Crystal; Symmetry; Case; Method; Calculated band gap [eV]; experiment
GaInSc2O6; R3; -; revTPSS; 3.81; -
AlIn2N2As; Pm; +1.6% biaxial strain in the (010) plane, other dimensions held; revPBE; 0.00; -
GaLi3K2O4; P21/c; -; HSE06@PBE; 5.10; -
Sc2GeSiO7; Cm; +1.6% biaxial strain in the (001) plane; DFT (LDA); 4.30; -
β′-ZnAg; -; +0.75% shear strain between [001] and [110]; PW91; 0.00; unstrained ZnAg (phase not stated): band gap = 0 eV (metallic, no gap)
Ta2SrBaO6; Amm2; -; DFT-HSE06; 0.00; -
Cd5S2SeTe2; R3m; -0.75% uniaxial strain along [0001]; r²SCAN+D3(BJ); 0.47; -
SnZnTe2; -; sheet, +3% biaxial strain in its plane; HSE06@PBE; 1.50; -
Sn2Ge2SeTe3; Cm; -0.75% uniaxial strain along [001]; HSE06@PBE; 0.45; -
anatase TiO2; I41/amd; +2% biaxial strain in the (001) plane; GFN1-xTB (tight binding); 1.71; unstrained TiO2 (anatase, I41/amd): band gap = 3.2 eV (bulk)
Cu3Au-type Pt3V; -; -0.5% biaxial strain in the (111) plane; DFT-r2SCAN; 0.00; -
InAl5N6; P3m1; at 15 GPa; SCAN; 1.92; -
AlIn2Sb3; P3m1; -; DFT-HSE06; 0.46; -
GaN; P-6m2; -; r²SCAN+rVV10; 1.79; GaN (wurtzite, P63mc): band gap = 3.51 eV (2 K)
SnGe; F-43m; -; PW91; 0.00; -
ordered W0.5Mo0.5S2; -; ultrathin sheet, -0.75% uniaxial strain in its plane, at right angles to a shortest lattice vector; HSE06@PBE; 2.41; -
HgZnSeTe; R3m; -2% uniaxial strain along [0001]; PBE0; 1.09; -
Ru2LaKO6; P4/mmm; +4.5% shear strain between [100] and [001]; DFT-PBE; 0.00; -
W4Se7Te; Cm; +1.2% biaxial strain in the (100) plane; DFT (LDA); 0.77; -
Ge4SSe2Te; Pm; -; PBE0@PBE; 1.72; -
ZrHfS3Se; P3m1; +2% uniaxial strain along [0001]; HSE06@PBE; 1.21; -
SnPbO2; -; ultrathin sheet; DFT-HSE06; 3.28; -
R8 Si; R-3; -2% biaxial strain in the (0001) plane; DFT-r2SCAN; 0.00; unstrained Si (α): band gap = 1.1 eV
Pb4Ge3Sn; P3m1; -; DFT-PBE; 0.00; -